Q: What does DFT-r2SCAN give for zeta′-Au₅Sn (at 5 gigapascals)?
A: The density of states within about 0.2 eV of the Fermi level is 0.255 states/eV per atom.

Task: estimate the DFT-r2SCAN result for Tl3VO4 in Imm2.
Answer: lattice constant a 5.881 Å, lattice constant b 8.235 Å, lattice constant c 6.495 Å, density 7.686 g/cm³ and mean distance to the nearest neighbour 2.013 Å

Task: estimate the HSE06+D3 result for rhombohedral Y₂CBr₂ in #166.
Answer: lattice constant a 3.740 Å, lattice constant c 29.62 Å, density 4.856 g/cm³, mean distance to the nearest neighbour 2.674 Å, shortest distance from Br to its first shell of neighbours 2.886 Å and longest distance from Br to its first shell of neighbours 2.886 Å
When Y2CBr2 (R-3m) is measured, a = 3.755, c = 29.125 Å (3-layer polytype).

Task: estimate the DFT-PBEsol result for MgB2C2 in Pnnm (+3.6% shear strain between [010] and [001]) (remark: without LO-TO splitting).
Answer: highest zone-center phonon 1156 cm⁻¹